crystal, symmetry, system, functional, remark, result, measured
B2 NiSi, Pm-3m, -, DFT (r2SCAN), -, density of states within about 0.2 eV of the Fermi level 0.238 states/eV per atom; mean Fermi velocity 7.049 10⁵ m/s, -
TiVS4, P-3m1, -, DFT-PBE, -, density of states within about 0.4 eV of the Fermi level 0.427 states/eV per atom; spin polarisation near the Fermi level 19.62 %; largest spin moment on one atom 0.773 μB, -
CoIr2Si6, No. 164, "ε_[1-100] = +1%, uniaxial", PET-MAD-S 1.6 (machine-learned potential), -, volume 14 Å³/atom, -
CuNiO4, -, 2D form, PBE+U, -, work function 8.0 eV, -
BaMg4La, No. 216, -, PET-MAD-S 1.6 (machine-learned potential), -, bulk modulus 31 GPa, -
ordered Ga0.5Al0.5, No. 166, "(10-10) biaxial strain, ε∥ = +3%, ε⊥ = 0", DFT-PBE, -, "density of states within about 0.2 eV of the Fermi level 0.435 states/eV per atom; mean in-plane stress, positive in tension 3.135 GPa", -
Cr2AlNbSe6, R3, -, DFT (r2SCAN), -, net moment 0.4 μB/atom, -
La2Y2N3F3, No. 6, -, SevenNet-l3i5+D3(BJ) (machine-learned potential), -, volume 16 Å³/atom, -
Hf2ZrGeO8, No. 160, -, DFT-PBE, -, volume 11 Å³/atom, -
AgLiS, No. 63, -, PET-OMat-S (machine-learned potential), doubtful: it relaxed to a cell whose proportions differ from the given one's by over 8%, shear modulus (Hill average) 9.64 GPa; Young's modulus (Hill average) 24.83 GPa; Poisson's ratio (Hill average) 0.288; longitudinal speed of sound in a polycrystal 2.838 km/s; transverse speed of sound in a polycrystal 1.547 km/s; elastic Debye temperature 188.7 K, -
AlSb (aluminum antimonide), No. 59, (100)-plane biaxial strain: +0.8%, DFT-PBE, -, volume 24 Å³/atom, unstrained AlSb (F-43m): volume 28.86 Å³/atom (diffraction)
AlGa2P3, No. 119, (001)-plane biaxial strain: +2%, DFT-PBEsol, -, "hole mass (harmonic mean over directions) 0.253 m_e; energy relative to the unstrained cell 6.409 meV/atom; mean in-plane stress, positive in tension 2.557 GPa", -